Computed values

HISS predicts that Pd9In2Sn (space group P-3m1) has a computed band gap of 0.00 eV.
r2SCAN gives ordered In0.5Al0.5Sb (space group P-4m2) (P = 1 GPa) a change in volume of -1.911 %.
r2SCAN predicts that AlNiRuMn (space group F-43m) has a density of states within about 0.2 eV of the Fermi level of 0.396 states/eV per atom, a mean Fermi velocity of 1.971 10⁵ m/s, a spin polarisation near the Fermi level of 76.23 %, a shear modulus (Hill average) of 104.4 GPa, a Young's modulus (Hill average) of 264.8 GPa and an elastic constant C11 of 288.3 GPa.
BEEF-vdW gives B8 aluminum arsenide (+1% strain applied along the [0001] axis) a volume of 18.7 Å³/atom. As measured, unstrained AlAs (F-43m) has a volume of 22.67 Å³/atom (diffraction).
PET-MAD-S 1.6 (machine-learned potential) gives ordered CaCd0.5Zn0.5SeS (space group C2) a volume of 28.2 Å³/atom.
PBEsol+DMFT gives Ba2AgCuS4 (space group C2/m) (on the lattice of Sr2AgCuS4) a largest lasting moment of a d shell in the paramagnet of 0.009 μB and a largest instantaneous moment of a d shell of 0.572 μB.
r2SCAN gives InVO4 (space group Cmcm) (+1.6% uniaxial strain along [100]) (remark: without LO-TO splitting) a top optical phonon of 943 cm-1. When unstrained InVO4 (Cmcm) is measured, the highest zone-centre phonon is 918 cm⁻¹ (Raman).
PBEsol gives ordered Ga0.125Al0.875P (space group P3m1) a mean electron mass of 0.37 m_e.
PBEsol gives RuHfK2O6 (space group Fm-3m) a net moment of 0.02 μB/atom.
r2SCAN predicts that ordered Mg0.5Cd0.5Se (space group Cm) has a volume of 27.5 Å³/atom.
optB88-vdW predicts that Ta4RuCo (space group I422) has a computed band gap of 0.00 eV.
r2SCAN+rVV10 gives SrZn2PbTeSe3 (space group Pm) a hole mass (harmonic mean over directions) of 0.540 m_e.
r2SCAN predicts that Zn3CaSSe3 (space group P3m1) has a hole mass (harmonic mean over directions) of 0.619 m_e.
PET-OMat-S+D3(BJ) (machine-learned potential) gives MnCu2SiSe4 (space group I-42m) a shear modulus (Hill average) of 24.75 GPa, a Young's modulus (Hill average) of 66.62 GPa, an elastic constant C11 of 94.69 GPa, an elastic constant C12 of 68.12 GPa, an elastic constant C13 of 58.99 GPa and an elastic constant C33 of 89.61 GPa.
r2SCAN gives Nb4N5 (space group I4/m) (+1.5% uniaxial strain along [100]) a computed band gap of 0.00 eV.
PBEsol gives ordered InAl0.5Ga0.5BN3 (space group P1) (P = 3 GPa) a static permittivity of 11.9.
MACE-MPA-0 (machine-learned potential) gives Zn5AuCu2 (space group I4/mmm) an energy of formation of -0.09 eV/atom.
r2SCAN predicts that BaTcN3 (space group Cmcm) has a volume of 16.2 Å³/atom.
HSE06 predicts that CaMgSi2Al (space group I-4m2) (fixed CaMgGa2Al cell) has a computed band gap of 0.00 eV.
MACE-MPA-0 (machine-learned potential) predicts that ScIrRhGa (space group F-43m) has a longitudinal speed of sound in a polycrystal of 5.077 km/s, a transverse speed of sound in a polycrystal of 2.572 km/s and an elastic Debye temperature of 346.2 K.
PBEsol gives SnIn5 (space group C2/m) a phonon-limited resistivity at 300 K of 14.4 μΩ cm.
PBEsol gives La10PN (space group P2/m) an elastic Debye temperature of 162.3 K.
PBEsol predicts that ordered Al0.75Ga0.25P0.5Sb0.5 (space group C2) has an energy of formation of -0.30 eV/atom.
PET-OMat-S (machine-learned potential) gives NiRuW2 (space group Pmm2) (+2% strain applied along the [001] axis) a lowest optical phonon at the zone centre (negative if imaginary) of 30.74 cm⁻¹.